r²SCAN run on CoSi₄Ti₃ (space group Pmmm), under 16 GPa finished: D(E) averaged from about 0.2 eV below to about 0.2 eV above E_F = 0.595 states/eV per atom, spin polarization near the Fermi level = -12.64 %, maximum spin magnetic moment on a single atom = 1.245 μ_B
GGA-PBE run on K₄S₄Sn (space group P4̄3m) (remark: doubtful) finished: directionally averaged hole effective mass (harmonic mean) = 6.025 m_0
PET-OMat-S (machine-learned potential) run on CdNi2O4 (space group I41/a) (remark: without LO-TO splitting) finished: highest Γ-point phonon frequency = 630 cm⁻¹
GGA-PBEsol run on WMo2 (space group P-3m1), -2.4% uniaxial strain along [0001] finished: average strain perpendicular to the loading direction = 0.799 %
GGA-PBE run on CuO₃Sr₂ (space group Immm) finished: computed energy band gap = 0.00 eV; vs measured: band gap = 1.5 eV (single-chain cuprate)
GGA-PBEsol run on GeMoTe₃, two-dimensional crystal finished: ⟨d_NN⟩ = 2.603 Å, thickness excluding van der Waals radii = 3.513 Å, cell length a = 6.867 Å, mean Mo-site bond distance (CN = 6) = 2.793 Å
PBE+D3(BJ) run on SnSSe (space group P3m1), -0.8% biaxial strain in the (0001) plane finished: perpendicular strain ε_⊥ along the (0001) normal = 0.634 %
DFT-LDA run on Cs₂F₆RbY (space group Fm3̄m) finished: calculated density = 4.447 g/cm³, ⟨d_NN⟩ = 2.413 Å, cell length a = 9.389 Å, mean Rb-site bond distance (CN = 6) = 2.564 Å; vs measured: a = 9.625 Å (diffraction)
r²SCAN run on beta-Lu₂O₇Si₂ finished: directionally averaged hole effective mass (harmonic mean) = 2.701 m_0
SevenNet-0+D3(BJ) (machine-learned potential) run on paraelectric LiNbO₃, under 4 GPa finished: volume per atom = 10.6 Å^3/atom; vs measured: LiNbO3 (R-3c) at ambient pressure: volume = 10.29 Å³/atom (diffraction)
GGA-PBEsol run on SZn (space group P6₃mc), (0001)-plane biaxial strain: +1% finished: volume per atom = 19.5 Å^3/atom; vs measured: unstrained SZn (16-layer polytype, P63mc): volume = 19.78 Å³/atom (diffraction)
GGA-PBE run on NiAs-type NiTe (space group P6₃/mmc) (remark: doubtful) finished: E_f = -0.14 eV per atom; vs measured: formation enthalpy = -37.6 kJ/mol (NiAs type, 298 K)
GGA-PBE run on CoMoRuW (space group Pmmm) finished: D(E) averaged from about 0.2 eV below to about 0.2 eV above E_F = 0.823 states/eV per atom, mean Fermi speed = 5.196 10⁵ m/s
GGA-PBEsol run on NbP (space group P6̄m2) finished: volume per atom = 15.6 Å^3/atom
GFN1-xTB (tight binding) run on GeSi₅ (space group I4̄m2), (110)-plane biaxial strain: -0.5% finished: lowest zone-centre optic mode frequency (negative when imaginary) = 95.19 cm⁻¹
GFN1-xTB (tight binding) run on AsIn₃P₂ (space group P3m1) finished: volume per atom = 27.0 Å^3/atom
GGA-PBE run on BaFeSnTe₄ (space group I4̄) (remark: doubtful) finished: D(E) averaged from about 0.2 eV below to about 0.2 eV above E_F = 0.189 states/eV per atom, spin polarization near the Fermi level = -81.11 %
non-SCC DFTB (tight binding) run on SiO2 (space group P6222) finished: relative energy vs. the Cm polymorph = 2.65 meV atom⁻¹
GGA-PBE run on N₂NbTa (space group C2), under uniaxial strain of -1.2% in the [100] direction (remark: doubtful) finished: directionally averaged hole effective mass (harmonic mean) = 0.808 m_0
DFT-LDA run on S₃SeSn₂, two-dimensional crystal (remark: doubtful) finished: electron affinity = 5.82 eV
GGA-PBEsol run on Ag₂Ba₂PSb (space group P6̄m2), in the unit cell of Ba₂Ag₂PAs (remark: doubtful) finished: D(E) averaged from about 0.2 eV below to about 0.2 eV above E_F = 0.120 states/eV per atom
GGA-PBE run on CuTlO2 (space group P4/mmm), at 12 GPa, started as P4mm finished: D(E) averaged from about 0.2 eV below to about 0.2 eV above E_F = 0.335 states/eV per atom, mean Fermi speed = 5.604 10⁵ m/s, enthalpy difference with respect to the P4/mmm structure = 1.43 meV atom⁻¹
AM05 run on NZr (space group P6₃/mmc), (0001)-plane biaxial strain: +1.6% finished: volume per atom = 12.0 Å^3/atom; vs measured: unstrained NZr (Fm-3m): volume = 11.99 Å³/atom (diffraction)
GGA-PBE run on Sb3InSe2Te4, sheet (remark: doubtful) finished: IP = 4.95 eV